DFT results

At the PET-OMat-S (machine-learned potential) level, a sheet of TaSSe (+2% uniaxial strain along a shortest lattice vector) shows a frequency of the lowest Γ-point optical mode (negative values denote imaginary frequencies) of 156.0 1/cm.
At the PBEsol+DMFT level, CoPd5 (P-6m2) (+1.6% biaxial strain in the (0001) plane) shows a largest paramagnetic-state d-shell local moment at long times of 1.886 μB and a maximum short-time (τ = 0) d-shell moment of 2.050 μB.
According to TM, SrMn2N3 (Cmcm) (on the lattice of BaMn2N3) has a density of states within about 0.4 eV of the Fermi energy of 0.576 states/eV per atom.
According to PET-OMAD-S (machine-learned potential), Au4Cu3In (I4/mmm) (+2.4% uniaxial strain along [100]) has an E_strain of 1.215 meV atom⁻¹ and a uniaxial normal stress (compression negative) of 1.036 GPa.
According to PBEsol, Rh4Fe (R-3m) has an a-axis length of 2.657 angstrom, a c-axis lattice parameter of 32.22 angstrom, a mass per unit volume of 11.83 g/cm3, a mean nearest-neighbour (NN) spacing of 2.603 angstrom, a shortest bond length from Rh to its first coordination sphere of 2.568 angstrom and a largest Rh–ligand distance in the first coordination shell of 2.701 angstrom.
At the HSE06 level, RhC6N6H3 (P-31m) (+1.2% biaxial strain in the (0001) plane) shows an a-axis length of 6.794 angstrom, a c-axis lattice parameter of 5.581 angstrom, a mass per unit volume of 1.950 g/cm3, a mean nearest-neighbour (NN) spacing of 1.224 angstrom, a shortest bond length from C to its first coordination sphere of 1.149 angstrom and a largest C–ligand distance in the first coordination shell of 1.149 angstrom. In the lab, unstrained RhC6N6H3 (trigonal, P-31m) shows a = 6.56, c = 5.89 Å.
At the LDA level, CsNa2P (Fm-3m) shows an average volume per atom of 25.3 A^3/atom.
At the r2SCAN+SOC level, SrO2 (I4/mmm) (+1% uniaxial strain along [100]) shows a calculated lowest direct bandgap of 3.438 eV.
According to PBEsol, La2NiPdZn (Imm2) (remark: without LO-TO splitting) has a highest-frequency Γ mode without LO–TO splitting of 182 1/cm.
According to PBEsol, CoPdSi2 (P4mm) has an elastic stiffness constant C13 of 154.4 GPa, an elastic stiffness constant C33 of 291.7 GPa, an elastic stiffness constant C44 of 117.2 GPa and a Hill-averaged Poisson ratio of 0.377.
At the r2SCAN+SOC level, Mo4Ag (I4/m) shows an average volume per atom of 16.0 A^3/atom.
According to PBEsol, Ru4NbC3N2 (R-3m) has a heat of formation of 0.40 eV atom⁻¹.
At the LDA level, AlSbSe2Te (P3m1) shows a heat of formation of -0.48 eV atom⁻¹.
According to MN15-L, Ti2In3 (P4/m) has a density of states within about 0.2 eV of the Fermi energy of 0.597 states/eV per atom.
According to PBEsol, SrIn (Pm-3m) has a K_0 of 31 GPa.
At the HISS level, MnFe5CoGe (P2/m) shows a calculated electronic band gap of 0.00 eV.
According to evGW0@r2SCAN, scandium niobate (Cmmm) (-0.8% uniaxial strain along [100]) has a calculated lowest direct bandgap of 3.966 eV. Experimentally, unstrained ScNbO4 (monoclinic wolframite-type, P2/c) has a band gap of 4.8 eV (powder, UV-vis diffuse reflectance).
At the AM05 level, LaRuFeSi2 (I-4m2) (remark: doubtful: it includes the strain energy of another functional's geometry) shows a heat of formation of -0.75 eV atom⁻¹.
According to r²SCAN, Hg3ZnSe4 (Amm2) has an average volume per atom of 27.8 A^3/atom.
According to LDA+U, CaNi3SiGe3O12 (R-3) has an electron band mass of 3.85 m₀.
At the r²SCAN level, ZrSi3C4 (Amm2) (on the lattice of TiSi3C4) shows a calculated electronic band gap of 0.98 eV.
According to PBEsol+DMFT, Ruddlesden–Popper Sr3V2O7 (I4/mmm) (+3.6% uniaxial strain along [100], other dimensions held) has a largest paramagnetic-state d-shell local moment at long times of 0.567 μB, a maximum short-time (τ = 0) d-shell moment of 1.585 μB and a quasiparticle mass renormalisation of 1.843.
At the HSE06 level, H8Co3P2O12 (P21/c) shows a frequency of the lowest Γ-point optical mode (negative values denote imaginary frequencies) of 72.42 1/cm.
At the r²SCAN level, titanium nitride (P-6m2) shows an average volume per atom of 9.8 A^3/atom. As measured, TiN (Fm-3m) has a volume of 9.51 Å³/atom (diffraction).